Simulation summary

crystal; space group; case; expt.; method; remark; calculated energy gap [eV]
Ta₄Os₂NiPdSn₄; I4̄; +3% (001) biaxial strain, out-of-plane dimension fixed; -; r2SCAN0+SOC; -; 1.31
LaYSn₂Sb₂O₁₂; P31m; +0.75% isotropic strain within the (0001) plane; -; HSE06; -; 3.46
strontium monoxide; P6₃/mmc; -; SrO (Fm-3m): band gap = 5.77 eV; PBEsol; -; 2.95
β-PbO2; P42/mnm; +4.5% shear strain between [001] and [110]; unstrained PbO2 (β, P42/mnm): optical gap = 1.7 eV; LDA; -; 0.00
beta-gallium monotelluride; -; pressurized to 2 GPa; GaTe (P63/mmc): smallest direct gap = 1.45 eV (film, optical transmission); r2SCAN+D3(BJ); -; 0.22
MgZr₃Ir₂NiZn₂; Amm2; -; -; HSE06; -; 0.00
CaNaAuGeS₄; C2; -1.5% isotropic strain within the (010) plane; -; HSE06; -; 2.80
CdI2-type hafnium(IV) selenide; -; -; band gap = 1.1 eV; GW (G0W0@PBEsol); -; 1.18
Ga₅B₃N₇P; P3m1; -; -; HSE06; -; 0.00
HfZr4CN4; R3m; -; -; rMS-RPBEl; -; 0.00
Cu₂InBi₂; P2₁/m; -; -; WC; -; 0.00
AgLi₂IrH₆; P3̄m1; -; -; HSE06; -; 3.10
InAl₂BSb₄; P4̄m2; lattice fixed to that of InGa₂BSb₄; -; r²SCAN; doubtful: the gap is so narrow that the bands may be crossed or inverted; 0.09
ordered Al₀.₂₅Ga₀.₇₅P₀.₅As₀.₅; Cm; -; -; HSE06@PBE; -; 2.00
WRu₂Zn; P4/mmm; lattice fixed to that of WCo₂Zn; -; HSE06; -; 0.00
germanium disulphide; P2₁/c; -; GeS2 (phase not stated): band gap = 3.4 eV; r²SCAN; -; 2.73
Nb₃TeI₇; P3m1; uniaxial ε_[112̄0] = +1.6%, ε⊥ = 0; -; r2SCANh; -; 1.18
Sr₂MoCdO₆; Fm3̄m; -; -; r²SCAN; -; 2.51
GeSeTe; P1; -; -; HSE06+D3(BJ); -; 0.67
Ca2LaPt2PdGa3; Amm2; at 9 GPa; -; SG4; -; 0.00
ordered CsK₀.₅Rb₀.₅Se₃; Cm; lattice fixed to that of Cs₂KRbTe₆; -; PBE0; -; 2.53
HfGeO4; Cmmm; -; -; DD-RSH-CAM; -; 4.65
Mn3Co4Ge; Cmcm; -; -; BEEF-vdW; -; 0.00
GaSe₂; P1; uniaxial strain ∥ [100]: +1.6%; -; TASK; -; 1.51